MACE-MPA-0 (machine-learned potential) run on RuNiAl2 (space group P4/mmm) finished: volume = 13 Å³/atom
PBEsol run on Li2Pt3 (space group C2/m, No. 12) finished: volume = 14 Å³/atom
MACE-MPA-0 (machine-learned potential) run on AlB2-type ScB2 (space group P6/mmm) finished: volume = 10 Å³/atom; vs observed: volume = 10.08 Å³/atom (diffraction)
MACE-MPA-0 (machine-learned potential) run on Mn ferrite (space group Fd-3m, No. 227) finished: volume = 12 Å³/atom; vs observed: volume = 10.96 Å³/atom (diffraction)
PBE run on Sc2In2AlGa3O12 (space group R3) finished: volume = 11 Å³/atom
PBE run on ZnCd2STe2 (space group Cm, No. 8) finished: volume = 30 Å³/atom
PBEsol run on LiPSe2 (space group C2/m, No. 12) finished: volume = 20 Å³/atom
r2SCAN run on wurtzite-derived β-copper gallium oxide finished: volume = 12 Å³/atom; vs observed: volume = 11.90 Å³/atom (293 K, diffraction)
SevenNet-l3i5 (machine-learned potential) run on SnPb2S3 (space group I4/mmm) finished: volume = 26 Å³/atom
PW91 run on PbCd (space group P-6m2, No. 187) finished: volume = 28 Å³/atom
PBE+D3 run on ordered Sb2Se0.5S2.5 (space group Cm, No. 8) finished: volume = 25 Å³/atom
PBE run on Cd4TeSe3 (space group P-43m) finished: volume = 31 Å³/atom
PBEsol run on Heusler Ni2MnSn (space group Fm-3m) finished: volume = 13 Å³/atom; vs observed: volume = 13.91 Å³/atom (diffraction)
PET-OMat-S (machine-learned potential) run on Ti2ZrN3 (space group C2/m, No. 12) finished: volume = 11 Å³/atom
MS2 run on Al3As2P (space group I-4m2, No. 119) finished: volume = 22 Å³/atom
PBEsol run on hexagonal gadolinia (space group P-3m1, No. 164) finished: volume = 14 Å³/atom; vs observed: Gd2O3 (Ia-3): volume = 15.80 Å³/atom (293 K, diffraction)
PET-MAD-S 1.6 (machine-learned potential) run on Al2Ga3As4Sb (space group R3m, No. 160) finished: volume = 24 Å³/atom
PBEsol run on RuMn2Ge (space group Ama2, No. 40) (remark: doubtful) finished: volume = 12 Å³/atom
PBE run on NbTiSiGe (space group Cm, No. 8) finished: volume = 16 Å³/atom
SevenNet-0 (machine-learned potential) run on GaZnNi2 (space group P4/mmm, No. 123) (remark: doubtful: it relaxed to a cell whose proportions differ from the given one's by over 8%) finished: volume = 12 Å³/atom
PET-OMAD-S+D3(BJ) (machine-learned potential) run on Li2ZnCdP2 (space group P-4m2) finished: volume = 16 Å³/atom
PET-OMAD-S (machine-learned potential) run on FeHfSe (space group F-43m, No. 216) finished: volume = 16 Å³/atom
r2SCAN run on diamond-cubic germanium finished: volume = 23 Å³/atom; vs observed: volume = 22.64 Å³/atom (298 K, diffraction)
r2SCAN run on SnMo2TiS8 (space group C2/m, No. 12) finished: volume = 21 Å³/atom
r²SCAN+rVV10 run on TaTiO4 (space group I41md, No. 109) finished: volume = 11 Å³/atom
PET-MAD-S 1.6 (machine-learned potential) run on SnCdPbTe3 (space group P3m1, No. 156) finished: volume = 32 Å³/atom
PET-OMAD-S (machine-learned potential) run on IrPtSi2 (space group Pmc21) finished: volume = 14 Å³/atom
MACE-MPA-0+D3(BJ) (machine-learned potential) run on orthorhombic indium monosulfide finished: volume = 23 Å³/atom; vs observed: volume = 23.29 Å³/atom (diffraction)
SevenNet-0 (machine-learned potential) run on AlGa5P6 (space group Cm) finished: volume = 21 Å³/atom
MACE-MPA-0 (machine-learned potential) run on ZrNa2Se3 (space group P-1, No. 2) finished: volume = 25 Å³/atom; vs observed: ZrNa2Se3 (C2/m): volume = 23.81 Å³/atom (diffraction)
PBEsol run on GaInSc4Y6N12 (space group C2/m, No. 12) finished: volume = 13 Å³/atom
PW91 run on Pb4Te3Se (space group Pm-3m) finished: volume = 34 Å³/atom